Simulation summary

GGA-PBEsol predicts that the (110) ordered W0.6Mo0.4 surface (space group C2/m) (4.2 Å thick film) has a DOS within ~0.2 eV of EF of 1.021 states/eV per atom.
Measurements on bulk LiCl (Fm-3m) find a band gap of 9.4 eV. GGA-PBE predicts that the (001) rock-salt lithium chloride surface (10.2 Å thick film) has a calculated VBM–CBM gap of 5.92 eV.
GGA-PBE predicts that P substituting for O (site 5 of 6) in K2TaNbO6 (space group Pm) (16.7% P) (remark: doubtful: the moment doesn't fit the electron count, so bands are partly filled on this k-mesh) has a net spin magnetisation per cell of 0.667 μ_B and a maximum site-projected spin moment of 0.611 μ_B.
PET-OMAD-S (machine-learned potential) predicts that C6 Nb3 Ta2 W1 (space group C2/m) has a cell volume per atom of 10.9 Å3/atom.